{"compound": "SrGe2S5", "space_group": "Fd-3m", "method": "r2SCAN and r2SCAN+rVV10", "remark": "has imaginary modes", "electronic dielectric constant": 4.87, "RI": 2.21, "birefringence Δn": 0.000, "sub-bandgap reflectance": 0.142, "α_el [Å³ per formula unit]": 26.5, "frequency of the highest polar LO mode [cm^-1]": 459}
{"compound": "Ag3TaTe4", "space_group": "P-43m", "method": "HSE", "electronic dielectric constant": 6.32, "RI": 2.51, "birefringence Δn": 0.000, "sub-bandgap reflectance": 0.186, "α_el [Å³ per formula unit]": 39.1}
{"compound": "Y5W2O12", "space_group": "C2/m", "method": "HSE", "electronic dielectric constant": 4.42, "RI": 2.10, "birefringence Δn": 0.341, "sub-bandgap reflectance": 0.126, "α_el [Å³ per formula unit]": 32.0}
{"compound": "TlHoTe2", "space_group": "R-3m", "method": "HSE", "electronic dielectric constant": 8.70, "RI": 2.95, "birefringence Δn": 0.109, "sub-bandgap reflectance": 0.244, "α_el [Å³ per formula unit]": 23.1}
{"compound": "BaBi2SnS6", "space_group": "R3", "method": "HSE", "electronic dielectric constant": 8.98, "RI": 3.00, "birefringence Δn": 0.011, "sub-bandgap reflectance": 0.250, "α_el [Å³ per formula unit]": 47.3}
{"compound": "YSc3(BO3)4", "space_group": "P-1", "method": "r²SCAN", "electronic dielectric constant": 3.51, "ionic dielectric constant ε_ion": 10.2, "RI": 1.87, "birefringence Δn": 0.085, "sub-bandgap reflectance": 0.093, "α_el [Å³ per formula unit]": 22.8}
{"compound": "barium gallate (BaGa2O4)", "space_group": "Cmc2_1", "method": "HSE", "electronic dielectric constant": 3.14, "RI": 1.77, "birefringence Δn": 0.041, "sub-bandgap reflectance": 0.078, "α_el [Å³ per formula unit]": 10.6}
{"compound": "BaSnGeO5", "space_group": "C2/c", "method": "HSE", "electronic dielectric constant": 3.45, "RI": 1.86, "birefringence Δn": 0.057, "sub-bandgap reflectance": 0.090, "α_el [Å³ per formula unit]": 12.4}
{"compound": "rubidium cobalt fluoride (RbCoF3)", "space_group": "Pm-3m", "expt.": "electronic permittivity = 2.18 (infrared reflectivity fit), refractive index = 1.504 (powder, at 589 nm, grain immersion)", "method": "HSE", "electronic dielectric constant": 2.37, "RI": 1.54, "birefringence Δn": 0.000, "sub-bandgap reflectance": 0.045, "α_el [Å³ per formula unit]": 5.24}
{"compound": "Mn2CrO4", "space_group": "C2/c", "method": "r2SCAN+U and HSE06", "electronic dielectric constant": 4.67, "ionic dielectric constant ε_ion": 5.46, "RI": 2.16, "birefringence Δn": 0.158, "sub-bandgap reflectance": 0.135, "α_el [Å³ per formula unit]": 10.1}
{"compound": "MgZn3S4", "space_group": "Pm", "method": "r²SCAN", "electronic dielectric constant": 4.94, "ionic dielectric constant ε_ion": 3.02, "RI": 2.22, "birefringence Δn": 0.018, "sub-bandgap reflectance": 0.144, "α_el [Å³ per formula unit]": 22.1}
{"compound": "Ga2GeS", "space_group": "I-42d", "method": "HSE", "electronic dielectric constant": 10.3, "RI": 3.21, "birefringence Δn": 0.128, "sub-bandgap reflectance": 0.276, "α_el [Å³ per formula unit]": 15.9}
{"compound": "Cs2VO(P2O7)", "space_group": "Pnma", "method": "HSE", "electronic dielectric constant": 2.51, "RI": 1.58, "birefringence Δn": 0.013, "sub-bandgap reflectance": 0.051, "α_el [Å³ per formula unit]": 18.6}
{"compound": "β-vanadyl phosphate", "method": "r²SCAN", "electronic dielectric constant": 4.12, "ionic dielectric constant ε_ion": 6.74, "RI": 2.03, "birefringence Δn": 0.213, "sub-bandgap reflectance": 0.115, "α_el [Å³ per formula unit]": 10.1}
{"compound": "Bi2CuScS5", "space_group": "Cmc2_1", "method": "r²SCAN", "electronic dielectric constant": 9.38, "ionic dielectric constant ε_ion": 14.0, "RI": 3.06, "birefringence Δn": 0.256, "sub-bandgap reflectance": 0.258, "α_el [Å³ per formula unit]": 36.3}
{"compound": "Dy3CuGeS7", "space_group": "P6_3", "method": "HSE", "electronic dielectric constant": 6.70, "RI": 2.59, "birefringence Δn": 0.030, "sub-bandgap reflectance": 0.196, "α_el [Å³ per formula unit]": 38.1}